Simulation summary

Q: What does OFR2 give for TaMo [Fd-3m]?
A: The V/N is 16.5 Å³ per atom.

Q: What does PBEsol give for chalcopyrite cadmium germanium phosphide [I-42d] (biaxially strained by -2% in the (110) plane)?
A: The V/N is 21.6 Å³ per atom.
Experiment gives unstrained CdGeP2 (I-42d) a volume of 22.15 Å³/atom (diffraction).

Q: What does HSE06 give for cobalt monosilicide [Pnma] (biaxially strained by +2.4% in the (001) plane)?
A: The calculated E_gap is 0.00 eV.

Task: estimate the r²SCAN result for YZr2Au [P4mm].
Answer: resistivity–mean free path product in the basal plane 12.58 10⁻¹⁶ Ω m² and out-of-plane (c-axis) ρλ product 31.82 10⁻¹⁶ Ω m²